| Crystal | Space group | Case | Method | Remark | Calculated band gap Eg [eV] | measured |
|---|---|---|---|---|---|---|
| alpha-GeSe | Pnma | on the r2SCAN+rVV10 structure | B3LYP | it relaxed far from the starting structure | 1.88 | band gap = 1.2 eV (optical) |
| orthorhombic Sr2Nb2O7 | Cmc21 | - | r²SCAN0 | - | 5.34 | band gap = 4.0 eV (layered perovskite) |
| GaMo4S8 | F-43m | on the r2SCAN structure | B3LYP | - | 1.27 | - |
| monoclinic RbAuCl4 | C2/c | on the r2SCAN+rVV10 structure | LC-ωPBE | - | 8.49 | optical gap = 2.37 eV (layered ABX4 type, monoclinic, powder absorption spectroscopy) |
| tetragonal La10OSe14 | I41/acd | on the r2SCAN+rVV10 structure | G0W0@r²SCAN | - | 2.82 | - |
| orthorhombic ordered GaSn0.5Ge0.5S3 | Fdd2 | - | HSEsol | - | 2.05 | - |
| zinc-blende GaP | F-43m | on the r2SCAN structure | an optimally tuned hybrid with spin-orbit coupling | - | 2.31 | band gap = 2.26 eV (300 K) |
| TlAsS2 | P21/c | - | HSEsol | - | 2.14 | band gap = 1.8 eV (lorandite) |